Crystal; Space group; System; Method; Remark; Result; experiment
Ba2SrS3; P-3m1; -; HSE06; -; theoretical band-gap energy 3.2 eV; -
PdInSn; R3m; -; revTPSS; doubtful: it includes the strain energy of another functional's geometry; enthalpy of formation -0.3 eV/atom; -
GaAl5P6; P31m; +0.5% strain applied along the [11-20] axis; PBEsol; -; "a 6.680 Å; cell length c 6.332 Å; mass per unit volume 2.641 g/cm3; average nearest-neighbour interatomic distance 2.365 Å; minimum first-shell distance around Ga 2.361 Å; longest Ga bond length in the first coordination shell 2.366 Å"; -
KNbO3 (potassium niobate); Pm-3m; +2% strain applied along the [001] axis; vdW-DF-C09; -; volume 13 Å^3/atom; unstrained KNbO3 (P4mm): volume 12.98 Å³/atom (diffraction)
MgIn2SiN4; I-42m; +0.8% biaxial strain parallel to (001); MS0; -; electron effective mass 0.19 mₑ; -
NbW2Mo8; C2/m; -1.6% biaxial strain parallel to (010); HSE06; -; "mean density of states in a window of roughly ±0.4 eV centred on EF 0.398 states/eV per atom; energy relative to the unstrained structure 15.32 meV per atom; average of the two in-plane principal stresses (tension taken as positive) -9.992 GPa"; -
SrAsH; R3m; -; r2SCAN-L; -; "E_onset (α = 10 μm⁻¹) 2.074 eV; optical reflectivity at a wavelength of 589 nm 29.74 %; refractive index n (λ = 589 nm) 3.311; imaginary refractive index (589 nm) 0.516; refractive index n (λ = 193 nm) 1.752; imaginary refractive index (193 nm) 1.782"; -
ordered Sn1.5Ge3.5C; Cm; -; TPSS; -; theoretical band-gap energy 0.0 eV; -
CaB2Se4; Cccm; -; MACE-MPA-0 (machine-learned potential); -; incompressibility 39 GPa; -
PtRh3Cu2Al10; Amm2; -; PET-MAD-S 1.6 (machine-learned potential); -; lowest optical-branch frequency at the BZ center (negative for an imaginary mode) -57.40 cm⁻¹; -
HfIrSi; Pnma; -; PBEsol; -; "mean density of states in a window of roughly ±0.4 eV centred on EF 0.505 states/eV per atom; shear modulus (VRH average) 122.2 GPa; isotropic Young's modulus in the Voigt–Reuss–Hill (VRH) scheme 310.9 GPa; Poisson's ratio from the Hill-averaged bulk and shear moduli 0.273; polycrystalline P-wave velocity 5.238 km s⁻¹; polycrystalline shear wave velocity 2.928 km s⁻¹"; -
La3YAu4Ge4; C2/m; -; HSE06; -; mean density of states in a window of roughly ±0.4 eV centred on EF 0.356 states/eV per atom; -